Computed values

| crystal | space group | case | method | remark | result | experimental value |
|---|---|---|---|---|---|---|
| LiZn | P4/mmm, tetragonal | - | revPBE | - | density of states within about 0.4 eV of the Fermi level 0.305 states/eV per atom | - |
| BN | - | C(N) in a sheet, site fraction 1/16 | PBE | - | electron affinity 4.84 eV | - |
| 3R-AgInO2 | - | (11-20) facet, 4.9 Å thick film | PBEsol | - | surface energy 0.99 J/m2 | - |
| TaWMo | Fmm2, orthorhombic | (100) facet, 6.4 Å thick film | PBE | - | work function 4.00 eV | - |
| PdSn4 | - | (110)-oriented film, approximately 8 Å thick | r2SCAN | doubtful | density of states within about 0.2 eV of the Fermi level 0.414 states/eV per atom | - |
| HfCl4 | P-1, triclinic | S(Cl) (2-fold site), site fraction 1/24 | PBE+D3(BJ) | - | substitution energy 2.57 eV | - |
| ordered Cd0.5Zn0.5Se | R3m, rhombohedral | - | HSE06@PBE | - | calculated smallest direct gap 1.701 eV | Cd0.5Zn0.5Se (alloy, F-43m): band gap = 2.1 eV (experimental value quoted from Adachi's 2009 compilation) |
| ordered Mg0.6Zn0.4O | C2/m, monoclinic | - | SevenNet-0 (machine-learned potential) | - | bulk modulus 154 GPa | - |
| NiPtGeSi | Pmn21, orthorhombic | (100) facet, 5.3 Å thick film | r2SCAN | doubtful: it includes the strain energy of another functional's geometry | surface energy 1.59 J/m2 | - |
| In2AlN3 | Cmc21, orthorhombic | - | r²SCAN+rVV10 | - | energy of formation -0.61 eV/atom | - |
| ordered CsPbBr0.25Cl2.75 | Pm, monoclinic | - | LDA | - | volume 30.4 Å³/atom | - |
| Pb4CdSTe4 | Cm, monoclinic | - | r2SCAN | - | lattice constant a 7.758 Å; lattice constant b 4.479 Å; lattice constant c 18.42 Å | - |